r²SCAN predicts that Sc3Sb2Se in Immm (-2.4% uniaxial strain along [100]) has an a-axis length of 3.951 Å, a b of 5.781 Å, a cell parameter along the c axis of 12.35 Å, a density ρ of 5.384 g/cm³, an average nearest-neighbor distance ⟨dNN⟩ of 2.830 Å and a shortest Se–neighbor distance in the first coordination shell of 2.783 Å.

GGA-PBEsol predicts that ZnBeS2 in No. 115 has an orientationally averaged effective hole mass (harmonic average) of 0.433 m0, a G_Hill of 46.57 GPa, a Young's modulus (Voigt–Reuss–Hill average) of 118.7 GPa, a ΔE relative to I-42d of 19.18 meV per atom and a Poisson's ratio νH in the Hill approximation of 0.275.

rVV10 predicts that SbAs3S2Se4 in Cm has a mean atomic volume of 24.4 Å^3/atom.

HSE predicts that Rh2SbAsSe2 in No. 4 has a density ρ of 8.353 g/cm³, an average nearest-neighbor distance ⟨dNN⟩ of 2.490 Å, an a-axis length of 6.060 Å, a b of 6.061 Å, a cell parameter along the c axis of 6.068 Å and an angle β between the conventional lattice vectors a and c of 91.09 deg.

GGA-PBEsol predicts that ZnSe in P6422 has a calculated bandgap of 0.64 eV. In experiments on ZnSe (F-43m), the band gap is 2.6 eV (300 K).

Stillinger-Weber (force field) predicts that Zn3CdS4 in No. 115 has a mean atomic volume of 21.0 Å^3/atom.

PET-OMat-S (machine-learned potential) predicts that Al4CoAs4Se in No. 160 has a bulk modulus B of 61 GPa.

r2SCAN+D3(BJ) gives ZrAl4SiO10 in No. 38 a mean atomic volume of 10.1 Å^3/atom.

revTPSS predicts that dreyerite (bismuth vanadate) has a mean atomic volume of 14.5 Å^3/atom. Experimentally, it has a volume of 14.63 Å³/atom (diffraction).

HISS gives Al3B2NP4 in R3m a calculated lowest direct band-gap energy E_dir of 1.273 eV.

HSE gives LaAuAs in P3m1 a N(E) within ~0.2 eV of EF of 0.502 states/eV per atom and a mean Fermi velocity ⟨vF⟩ of 4.774 10⁵ m/s.

BEEF-vdW predicts that RbTcF6 in Fm-3m (remark: doubtful: the average over energy may be far from the value at the Fermi level itself, and can even change the other way) has a N(E) within ~0.2 eV of EF of 2.074 states/eV per atom.